DFT results

compound	symmetry	method	remark	cell volume per atom [A^3/atom]	lab value
AlIrMnNb	F-43m, #216	DFT (r2SCAN)	-	14.1	-
Al2Ga3N2P3	Cm, #8	hybrid DFT (HSE06)	-	16.0	-
Ca2IrPdN2	Pmmm	DFT (PBEsol)	-	16.3	-
Cu4Pd	I4/m, #87	EAM (force field)	-	12.5	Cu4Pd (P42/m): volume 12.44 Å³/atom (diffraction)
PtNiCo6Fe6	Amm2, #38	DFT (r2SCAN)	-	11.7	-
SnNi2Pu2	P4/mbm, #127	DFT (r2SCAN)	not the ground state	20.1	-
Cr2O3	Immm, #71	DFT (PBEsol)	not the ground state	10.2	Cr2O3 (R-3c): volume 9.64 Å³/atom (diffraction)
Hf3Lu4O12	P-1, #2	SevenNet-l3i5 (machine-learned potential)	-	12.7	-
Au6Sr3Ba	Amm2, #38	DFT (PBEsol)	-	27.2	-
Ga2NiCoIr2Hf2	P-4m2, #115	DFT (PBEsol)	-	14.6	-
NiCo2PdGe2	P3m1, #156	SevenNet-0 (machine-learned potential)	-	12.8	-
SnZnAsSb	I212121, #24	DFT (PBEsol)	-	28.0	-
NbPtS3Te	Pm	BEEF-vdW	-	21.8	-
GaBa4Ge7	P-6m2, #187	hybrid DFT (HSE06)	-	28.0	-
Bi4Ni4TiZrMg2	I-4, #82	DFT (r2SCAN)	-	19.5	-
Sn2Cd2P3Sb	C2, #5	DFT (r2SCAN)	-	27.6	-
Y3LaO6	Cm, #8	PET-MAD-S 1.6 (machine-learned potential)	-	14.4	-
LaYSeS	R3m	DFT (PBEsol)	-	23.7	-
VSrO3	P21/m, #11	PET-OMat-S+D3(BJ) (machine-learned potential)	-	15.4	VSrO3 (Pm-3m): volume 11.32 Å³/atom (diffraction)
SnAg2BeTe4	I-42m, #121	PET-MAD-S 1.6 (machine-learned potential)	-	30.5	-
Ag2HgGeTe2S2	C2	PET-OMAD-S (machine-learned potential)	-	26.5	-
Zn5SeTe4	Cm, #8	PET-MAD-S 1.6 (machine-learned potential)	-	27.3	-
WSi2C3	Imm2, #44	SevenNet-0 (machine-learned potential)	-	11.0	-
GaRh2YSi	P4/nmm, #129	DFT (r2SCAN)	-	16.9	-